{"formula": "Sc2IrAg", "sg": "P4/mmm", "xc": "MS2", "DOS within ~0.2 eV of EF [states/eV per atom]": 0.568, "average vF [10⁵ m/s]": 4.119}
{"formula": "TiVGe2Si2", "sg": "C2, monoclinic", "xc": "MACE-MPA-0 (machine-learned potential)", "formation energy per atom [eV/atom]": -0.4}
{"formula": "hexagonal FeGe", "case": "+3% biaxial strain in the (10-10) plane", "xc": "HISS", "calculated VBM–CBM gap [eV]": 0.0, "lab value": "unstrained FeGe (hexagonal kagome (CoSn type), P6/mmm): band gap 0 eV (metallic, no gap)"}
{"formula": "Zr2Sn", "sg": "I4/mcm, tetragonal", "xc": "AM05", "formation energy per atom [eV/atom]": -0.5}
{"formula": "ordered AlAs0.5P0.5", "sg": "C222, orthorhombic", "xc": "revTPSS", "calculated direct gap Eg,dir [eV]": 1.469}
{"formula": "SnPbZn2SeTe3", "sg": "Pm, monoclinic", "case": "on the lattice of SnPbCd2SeTe3", "xc": "r2SCAN+rVV10", "calculated direct gap Eg,dir [eV]": 0.604}
{"formula": "Cd3Sn2Se2Te3", "sg": "R3m, rhombohedral", "case": "on the lattice of Pb3Sn2Se2Te3", "xc": "HSE06", "calculated VBM–CBM gap [eV]": 0.0}
{"formula": "NaGaO2", "sg": "I-42d, tetragonal", "xc": "PBEsol", "wavenumber of the lowest-lying optical phonon at the Brillouin zone centre (negative if imaginary) [cm^-1]": 142.0}
{"formula": "Rb2ThAu2Te4", "sg": "C2/m, monoclinic", "xc": "r2SCAN50", "calculated VBM–CBM gap [eV]": 3.3}
{"formula": "Cd2Hg4Se5S", "sg": "Cm, monoclinic", "xc": "AM05", "CdHg2S3–CdHg2Se3 mixing energy (Cmc21 endmembers as reference) [meV atom⁻¹]": -0.127}
{"formula": "Al2RuPd", "sg": "Fm-3m, cubic", "xc": "PBEsol", "atomic volume [Å³ per atom]": 13}
{"formula": "BeZnSe2", "sg": "R3m, rhombohedral", "case": "+1% uniaxial strain along [0001]", "xc": "GLLB-SC", "calculated VBM–CBM gap [eV]": 3.5}